Simulation summary

[HSE06] SnAl₂Ga₃KP₆ (P6₃mc): theoretical minimum direct band gap = 1.30 eV, ρ = 3.47 g/cm3, formation energy ΔE_cp relative to the most competing phases = 24 meV/atom
[HSE06] KTaO3 (Pm-3m): theoretical minimum direct band gap = 4.24 eV, theoretical E_gap with SO coupling = 3.45 eV, ρ = 7.03 g/cm3, formation energy ΔE_cp relative to the most competing phases = -65 meV/atom [lab value: smallest direct gap = 4.35 eV (single crystal, spectroscopic ellipsometry), band gap = 3.5 eV (perovskite), density = 7.013 g/cm³ (perovskite type, X-ray cell volume)]
[HSE06] W₆ThS₈ (R3̄): theoretical minimum direct band gap = 1.48 eV, theoretical E_gap with SO coupling = 1.32 eV
[HSE06] EuTa2WS6 (Amm2): theoretical minimum direct band gap = 0.26 eV
[HSE06] HgMg₃Po₄ (I4̄2m): theoretical minimum direct band gap = 1.03 eV
[HSE06] Al₂YGdO₆ (Pmn2₁): theoretical minimum direct band gap = 6.99 eV, theoretical E_gap with SO coupling = 6.78 eV
[HSE06] Th₂CuAgN₂S₂ (P4̄m2): theoretical minimum direct band gap = 2.08 eV, theoretical E_gap with SO coupling = 2.00 eV, ρ = 8.45 g/cm3, formation energy ΔE_cp relative to the most competing phases = 75 meV/atom
[HSE06] boron phosphide (BP) (P6₃mc): theoretical minimum direct band gap = 4.01 eV, ρ = 3.00 g/cm3, formation energy ΔE_cp relative to the most competing phases = -300 meV/atom [lab value: BP (F-43m): smallest direct gap = 4.25 eV (film, photo- and electroreflectance), density = 2.9 g/cm³]
[r2SCAN+U] Co2Pt3O8 (P4332): theoretical minimum direct band gap = 1.35 eV
[r2SCAN] baddeleyite-type NbON (P21/c): theoretical minimum direct band gap = 2.12 eV, theoretical E_gap with SO coupling = 1.99 eV [lab value: NbON (P21/c): band gap = 2.1 eV (film)]
[HSE06+D3] uzonite (tetraarsenic pentasulfide): theoretical minimum direct band gap = 2.74 eV, ρ = 3.58 g/cm3, formation energy ΔE_cp relative to the most competing phases = 16 meV/atom [lab value: density = 3.385 g/cm³ (uzonite)]
[HSE06] Se5S (P2/c): theoretical minimum direct band gap = 1.86 eV
[r2SCANh] NbNaO₂F₂ (P2₁): theoretical minimum direct band gap = 4.41 eV, theoretical E_gap with SO coupling = 4.37 eV, ρ = 3.92 g/cm3, formation energy ΔE_cp relative to the most competing phases = 41 meV/atom
[HSE06] TaZrLaSrO₄N₂ (P2₁): theoretical minimum direct band gap = 3.34 eV, theoretical E_gap with SO coupling = 3.13 eV, ρ = 7.26 g/cm3, formation energy ΔE_cp relative to the most competing phases = 43 meV/atom
[HSE06] Ga₂CaSi₂As₂ (P3̄m1): theoretical minimum direct band gap = 1.15 eV
[r2SCAN+D4] CuLiS (F4̄3m): theoretical minimum direct band gap = 1.42 eV
[r2SCAN] Sr3Ge2O7 (I4/mmm): theoretical minimum direct band gap = 2.91 eV
[HSE06] strontium polonide (SrPo) (Fm3̄m): theoretical minimum direct band gap = 2.40 eV
[HSE06] Ga₂AgLiTe₄ (I4̄2m): theoretical minimum direct band gap = 1.14 eV
[HSE06] Cs2RbSrSiS4I (P21/c): theoretical minimum direct band gap = 4.21 eV, theoretical E_gap with SO coupling = 4.15 eV
[HSE06] Sr3BiN (Pm-3m): theoretical minimum direct band gap = 0.94 eV [lab value: band gap = 0.89 eV (powder, diffuse reflectance)]
[HSE06] calcium metatantalate (CaTa₂O₆) (P3̄): theoretical minimum direct band gap = 5.88 eV, theoretical E_gap with SO coupling = 5.85 eV [lab value: CaTa2O6 (phase not stated): band gap = 4.0 eV]
[HSE06+D3] AlTeBr (Pbca): theoretical minimum direct band gap = 3.66 eV, ρ = 4.14 g/cm3, formation energy ΔE_cp relative to the most competing phases = 39 meV/atom
[r2SCANh] LiMgTiNbO6 (R3): theoretical minimum direct band gap = 5.19 eV, theoretical E_gap with SO coupling = 5.16 eV, ρ = 4.23 g/cm3, formation energy ΔE_cp relative to the most competing phases = 7 meV/atom